DFT results

orthorhombic La$_2$BC$_3$ [Amm2, No. 38]; SevenNet-0 (machine-learned potential); VRH shear modulus G 27.89 GPa; VRH-averaged elastic modulus E 75.67 GPa; highest Gamma-point phonon wavenumber of the calculated cell 1737 cm⁻¹; Poisson's ratio ν$_H$ in the Hill approximation 0.357; aggregate compressional wave velocity V$_P$ 4.940 km/s; isotropic aggregate V$_S$ 2.331 km/s
trigonal FeCrSb$_2$ [P$\bar{3}$m1, No. 164]; PET-OMat-S (machine-learned potential); VRH shear modulus G 57.80 GPa; VRH-averaged elastic modulus E 140.1 GPa; stiffness matrix element C11 132.3 GPa; stiffness matrix element C12 60.22 GPa; stiffness matrix element C13 42.10 GPa; stiffness matrix element C33 178.6 GPa
monoclinic ordered Bi$_4$Te$_{1.5}$Se$_{1.5}$ [C2/m, No. 12]; PET-OMAD-S+D3(BJ) (machine-learned potential); VRH shear modulus G 16.60 GPa; VRH-averaged elastic modulus E 44.67 GPa
rhombohedral FeLa$_3$O$_6$ [R3, No. 146]; PBEsol; VRH shear modulus G 35.81 GPa; VRH-averaged elastic modulus E 96.95 GPa; stiffness matrix element C11 221.6 GPa; stiffness matrix element C12 134.5 GPa
Hf2ZrS3Se3 [Cm]; PET-OMAD-S+D3(BJ) (machine-learned potential); VRH shear modulus G 32.25 GPa; VRH-averaged elastic modulus E 77.91 GPa; Poisson's ratio ν$_H$ in the Hill approximation 0.208
monoclinic Ga$_4$InAs$_3$Sb$_2$ [Cm, No. 8]; PET-OMAD-S (machine-learned potential); VRH shear modulus G 29.09 GPa; VRH-averaged elastic modulus E 74.00 GPa
orthorhombic NiCoFe [Imm2, No. 44]; MEAM (force field); VRH shear modulus G 75.89 GPa; VRH-averaged elastic modulus E 202.1 GPa; Poisson's ratio ν$_H$ in the Hill approximation 0.332; aggregate compressional wave velocity V$_P$ 5.971 km/s; isotropic aggregate V$_S$ 2.997 km/s; Debye temperature derived from elastic moduli 445.1 K [experiment: NiCoFe (alloy, Fm-3m): Poisson's ratio 0.34 (isotropic average from single-crystal sound velocities); NiCoFe (Fm-3m): shear modulus 60 GPa (polycrystal), Young's modulus 162 GPa (polycrystal)]
ferroelectric lithium tantalate; PBE; VRH shear modulus G 81.89 GPa; VRH-averaged elastic modulus E 200.3 GPa; stiffness matrix element C11 218.4 GPa; stiffness matrix element C12 50.30 GPa; stiffness matrix element C13 74.68 GPa; stiffness matrix element C33 256.3 GPa [experiment: shear modulus 92.02 GPa (trigonal, 298 K, Hill average of single-crystal elastic constants), Young's modulus 200 GPa (approximate value), C11 233 GPa (296 K, ultrasonic velocities), C12 47 GPa (trigonal, single crystal, constant electric field), C13 80 GPa (trigonal, single crystal, 293 K, ultrasonic), C33 275.22 GPa (single crystal, constant field)]
rhombohedral GaInSc$_2$O$_6$ [R3, No. 146]; SevenNet-l3i5 (machine-learned potential); VRH shear modulus G 68.11 GPa; VRH-averaged elastic modulus E 180.5 GPa; stiffness matrix element C11 284.7 GPa; stiffness matrix element C12 147.8 GPa; stiffness matrix element C13 115.0 GPa; stiffness matrix element C33 236.8 GPa
GaAl5P5As [Cm]; PET-MAD-S 1.6 (machine-learned potential); VRH shear modulus G 46.22 GPa; VRH-averaged elastic modulus E 115.6 GPa
trigonal Ge$_7$C [P$\bar{3}$m1, No. 164]; PET-OMat-S (machine-learned potential); VRH shear modulus G 43.07 GPa; VRH-averaged elastic modulus E 106.1 GPa; stiffness matrix element C11 120.8 GPa; stiffness matrix element C12 45.12 GPa; stiffness matrix element C13 25.07 GPa; stiffness matrix element C33 163.0 GPa
tetragonal Zn$_4$TeSeO$_2$ [P$\bar{4}$2m, No. 111]; PBE; VRH shear modulus G 24.79 GPa; VRH-averaged elastic modulus E 66.86 GPa; highest Gamma-point phonon wavenumber of the calculated cell 328.7 cm⁻¹; Poisson's ratio ν$_H$ in the Hill approximation 0.349; aggregate compressional wave velocity V$_P$ 4.358 km/s; isotropic aggregate V$_S$ 2.101 km/s
Fe2CoNi [Pmmm]; PET-OMat-S (machine-learned potential); VRH shear modulus G 46.50 GPa; VRH-averaged elastic modulus E 126.3 GPa; Poisson's ratio ν$_H$ in the Hill approximation 0.358; aggregate compressional wave velocity V$_P$ 4.988 km/s; isotropic aggregate V$_S$ 2.345 km/s; Debye temperature derived from elastic moduli 350.6 K
monoclinic AlGaAsSb [Pm, No. 6]; PET-OMat-S+D3(BJ) (machine-learned potential); VRH shear modulus G 31.96 GPa; VRH-averaged elastic modulus E 81.05 GPa; highest Gamma-point phonon wavenumber of the calculated cell 364.1 cm⁻¹; Poisson's ratio ν$_H$ in the Hill approximation 0.268; hardness (Vickers, empirical estimate) 4.827 GPa; aggregate compressional wave velocity V$_P$ 4.628 km/s
MgZn3O4 [P-43m]; rigid-ion Morse (force field); VRH shear modulus G 35.83 GPa; VRH-averaged elastic modulus E 99.23 GPa; ΔE$_{mix}$ vs. F$\bar{4}$3m ZnO and F$\bar{4}$3m MgO -0.14 meV per atom
monoclinic Y$_2$LiNaSe$_4$ [C2/m, No. 12]; MACE-MPA-0 (machine-learned potential); VRH shear modulus G 22.59 GPa; VRH-averaged elastic modulus E 56.53 GPa; Poisson's ratio ν$_H$ in the Hill approximation 0.251; aggregate compressional wave velocity V$_P$ 3.943 km/s; isotropic aggregate V$_S$ 2.272 km/s; Debye temperature derived from elastic moduli 257.4 K
rhombohedral GaInNSb [R3m, No. 160]; PET-OMat-S (machine-learned potential); VRH shear modulus G 21.11 GPa; VRH-averaged elastic modulus E 56.63 GPa; stiffness matrix element C11 89.23 GPa; stiffness matrix element C12 50.01 GPa; stiffness matrix element C13 36.43 GPa; stiffness matrix element C33 110.8 GPa
hexagonal Hf$_3$As$_2$S$_3$ [P$\bar{6}$2m, No. 189]; r2SCAN (remark: doubtful: the cell is unstable against strain in DFT); VRH shear modulus G 24.70 GPa; VRH-averaged elastic modulus E 68.60 GPa; stiffness matrix element C11 235.2 GPa; stiffness matrix element C12 103.6 GPa; stiffness matrix element C13 38.93 GPa; stiffness matrix element C33 143.3 GPa
NaGeSiN3 [Cm]; PET-OMAD-S (machine-learned potential); VRH shear modulus G 93.79 GPa; VRH-averaged elastic modulus E 236.4 GPa; Poisson's ratio ν$_H$ in the Hill approximation 0.260; aggregate compressional wave velocity V$_P$ 8.487 km/s; isotropic aggregate V$_S$ 4.831 km/s; Debye temperature derived from elastic moduli 710.1 K
rhombohedral Ge$_5$Si$_7$ [R3, No. 146]; GFN1-xTB (tight binding); VRH shear modulus G 38.88 GPa; VRH-averaged elastic modulus E 99.96 GPa; stiffness matrix element C11 136.9 GPa; stiffness matrix element C12 52.36 GPa
monoclinic Al$_4$PAsSb$_2$ [Cm, No. 8]; MACE-MPA-0 (machine-learned potential); VRH shear modulus G 28.86 GPa; VRH-averaged elastic modulus E 75.32 GPa; Poisson's ratio ν$_H$ in the Hill approximation 0.305; hardness (Vickers, empirical estimate) 4.358 GPa; aggregate compressional wave velocity V$_P$ 5.257 km/s; isotropic aggregate V$_S$ 2.785 km/s
orthorhombic WSnO$_5$ [Pmc2$_1$, No. 26]; LDA; VRH shear modulus G 74.84 GPa; VRH-averaged elastic modulus E 191.5 GPa; highest Gamma-point phonon wavenumber of the calculated cell 940.1 cm⁻¹; Poisson's ratio ν$_H$ in the Hill approximation 0.280; aggregate compressional wave velocity V$_P$ 5.879 km/s; isotropic aggregate V$_S$ 3.252 km/s
monoclinic TiHfSiGe [Pm, No. 6]; PET-MAD-S 1.6 (machine-learned potential); VRH shear modulus G 80.35 GPa; VRH-averaged elastic modulus E 199.8 GPa; Poisson's ratio ν$_H$ in the Hill approximation 0.243
monoclinic Co$_3$TiHfGeSi$_3$ [Pm, No. 6]; MACE-MPA-0 (machine-learned potential) (remark: doubtful: it relaxed to a cell whose proportions differ from the given one's by over 8%); VRH shear modulus G 46.25 GPa; VRH-averaged elastic modulus E 126.7 GPa; highest Gamma-point phonon wavenumber of the calculated cell 364.4 cm⁻¹; ΔE$_{mix}$ vs. Amm2 Ti$_2$Co$_3$GeSi$_3$ and Amm2 Hf$_2$Co$_3$GeSi$_3$ 2.899 meV per atom; Poisson's ratio ν$_H$ in the Hill approximation 0.369; aggregate compressional wave velocity V$_P$ 5.424 km/s